Simulation summary

r²SCAN+D4 run on C16H28CuN2O2 in No. 15, -0.75% isotropic strain within the (100) plane finished: volume per atom = 9 Å^3/atom; vs experiment: unstrained C16H28CuN2O2 (C2/c): volume 9.14 Å³/atom (173 K, diffraction)
r²SCAN run on Zr3S4Te2 in No. 156 finished: DOS near E_F (about ±0.2 eV) = 0.205 states/eV per atom
HSE run on Na2PbHfSe4 in P2/m finished: theoretical VBM–CBM gap = 1.0 eV
PET-OMAD-S (machine-learned potential) run on Au2CuSn4 in No. 166 finished: volume per atom = 22 Å^3/atom
vdW-DF3-opt2 run on HfTaZr in P3m1 (remark: doubtful: it includes the strain energy of another functional's geometry) finished: E_form = 0.1 eV atom⁻¹
HSE run on Ta2P in Pnma finished: DOS near E_F (about ±0.4 eV) = 0.420 states/eV per atom
LDA run on CoAg4Cu3 in No. 156, +1.5% isotropic strain within the (10-10) plane finished: DOS near E_F (about ±0.2 eV) = 0.556 states/eV per atom, spin polarization near E_F = -46.37 %, maximum site-projected spin moment = 1.737 μB
r²SCAN+rVV10 run on CaPbTl2Se2Br2 in No. 160, sheared by +3.6% between the [0001] and [11-20] axes finished: hole effective mass (harmonic mean over directions) = 0.396 mₑ, elastic strain energy = 1.762 meV atom⁻¹, stress in shear = 0.487 GPa
HSE run on Sr2Y4Au4ZnAgIn6 in No. 44, constrained to the Ca2Y4Au4ZnAgIn6 lattice finished: DOS near E_F (about ±0.4 eV) = 0.285 states/eV per atom
HSE run on LiZn2GaS4 in No. 121, -1.6% isotropic strain within the (100) plane finished: volume per atom = 20 Å^3/atom
r²SCAN run on NbW in No. 38, ε_[001] = +1.6%, uniaxial finished: maximum first-shell bond length around niobium = 3.307 Å, average transverse strain = -0.599 %
r²SCAN run on Be4FeSn in F-43m finished: theoretical min. direct gap = 0.564 eV
PET-OMat-S (machine-learned potential) run on SrAuZn2Ga in No. 107 finished: E_form = -0.5 eV atom⁻¹
GGA-PBEsol run on α-B, +0.8% isotropic strain within the (11-20) plane finished: hole effective mass (harmonic mean over directions) = 0.280 mₑ, elastic strain energy = 0.957 meV atom⁻¹, average in-plane stress (tensile positive) = 4.408 GPa; vs experiment: unstrained B (β-rhombohedral, R-3m): hole mass 1.8 m_e
r²SCAN+D3(BJ) run on NbVS4 in No. 12 finished: DOS near E_F (about ±0.4 eV) = 0.297 states/eV per atom, spin polarization near E_F = -54.30 %, maximum site-projected spin moment = 1.206 μB
LDA run on HgInTeI in No. 156, +1.6% isotropic strain within the (0001) plane finished: volume per atom = 35 Å^3/atom